When AlGaN3Sc (I4mm) is calculated with DFT-PBEsol, the cell volume per atom is 9.7 Å³/atom.
We ran PBE+D3(BJ) on P on the S site (PS) (next to 1 Nb and 2 W) in ordered NbW0.5Mo0.5S4 (Pmm2) (1 out of 16) and found that its substitution energy is 1.93 eV.
We ran DFT-PBEsol on ordered SrHf0.5Zr0.5O3 (Pmna) and found that its cell volume per atom is 13.6 Å³/atom.
When CdMg2OS3Zn (Pm) is calculated with DFT-PBEsol, the calculated VBM–CBM gap is 1.22 eV.
We ran DFT (r2SCAN) on IrMoO5(010) surface (Amm2) (t_film = 7.9 Å) (remark: doubtful: it includes the strain energy of another functional's geometry) and found that its surface energy σ is 0.79 J/m2.
We ran DFT (r2SCAN) on In on the Mg site (InMg) (8-fold site) in ordered LiMg0.75Cd0.25 (R-3m) (1 out of 12) and found that its substitution energy is -0.95 eV.
When a neutral Cl-site vacancy (VCl) (4-fold site) in Ba2BiCl2O4Sb (Amm2) (calculated in a cell of 30 atoms) is calculated with DFT (r2SCAN), the total spin magnetic moment of the cell is 1.001 Bohr magnetons and the maximum site-projected spin moment is 0.045 Bohr magnetons.
We ran DFT-PBE on Pd2Rh(100) surface (C2/m) (t_film = 6.7 Å) and found that its density of states within about 0.2 eV of the Fermi energy is 2.793 states/eV per atom.
When IrPt3Si4 (Cm) is calculated with DFT (r2SCAN), the cell volume per atom is 14.8 Å³/atom.
We ran DFT-PBEsol on a (001) film of AlTaO4 (about 10 Å thick, with Te for the outermost O) and found that its conduction band minimum below the vacuum level is 4.37 eV.
As measured, SnSe (Pnma) has a band gap of 0.88 eV (polycrystal, 95% dense, UV-Vis-NIR reflectance). When α-tin selenide is calculated with revTPSS, the calculated VBM–CBM gap is 0.61 eV.
We ran DFT (r2SCAN) on a 2D sheet of β-indium monoselenide (1L) (remark: doubtful: it includes the strain energy of another functional's geometry) and found that its ΔHf is -0.66 eV/atom.
Experiment gives MnSe2 (cubic, Pa-3) an ordered moment of 5 μB (for Mn, 4.2 K). We ran DFT (r2SCAN) on manganese diselenide (MnSe2) (Pa-3) (remark: not the ground state) and found that its density of states within about 0.4 eV of the Fermi energy is 0.529 states/eV per atom, its degree of spin polarisation around EF is -8.33 % and its maximum site-projected spin moment is 3.148 Bohr magnetons.
We ran DFT-PBE on Si2Sn(110) surface (Imma) (3.9 Å layer with hydrogen surface passivation) and found that its valence band maximum below the vacuum level is 5.75 eV.
When delafossite silver aluminate(11-20) surface (R-3m) (t_film = 7.2 Å) is calculated with DFT (LDA) (remark: doubtful: it includes the strain energy of another functional's geometry), the surface energy σ is 1.62 J/m2.
When AgBr4In (P21/c) is calculated with PBEsol+D3(BJ), the cell volume per atom is 27.1 Å³/atom.
We ran DFT (LDA) on a neutral Al-site vacancy (VAl) in elpasolite (dipotassium sodium hexafluoroaluminate) (calculated in a cell of 40 atoms) and found that its total spin magnetic moment of the cell is 3 Bohr magnetons and its maximum site-projected spin moment is 0.493 Bohr magnetons.
When Ga on the Pb site (GaPb) in orthorhombic lead fluoride (1 out of 8) is calculated with DFT-PBEsol, the unit cell dimension b is 3.791 Å, the lattice parameter c is 7.627 Å, the mean dopant–neighbour distance over the 7 closest atoms is 2.373 Å and the relative variation of the volume per atom is -2.493 %.
When CdFe3O4 (Fmmm) is calculated with PET-OMat-S (machine-learned potential) (remark: not the ground state), the cell volume per atom is 13.6 Å³/atom.
We ran DFT-PBEsol on FePbRu2(110) surface (Fm-3m) (t_film = 8.8 Å) and found that its mean NN distance is 2.557 Å, its separation of the film's two opposite outermost atomic planes is 7.613 Å and its smallest interatomic separation is 2.489 Å.
We ran DFT-PBEsol on As3Ga2In(100) surface (Imm2) (t_film = 8.2 Å) and found that its valence band maximum below the vacuum level is 4.96 eV.
We ran PET-OMAD-S (machine-learned potential) on CHf2N2Zr (Imm2) and found that its ΔHf is -1.69 eV/atom.
When a sheet of ZrSnS4 (P2/m) (1 layer) is calculated with r2SCAN+rVV10, the valence band maximum below the vacuum level is 6.93 eV.
When a slab cut parallel to the (111) plane of Ag3Au (~7 Å thick, outermost Ag replaced by Mg) is calculated with PBE+D3(BJ), the WF is 4.27 eV.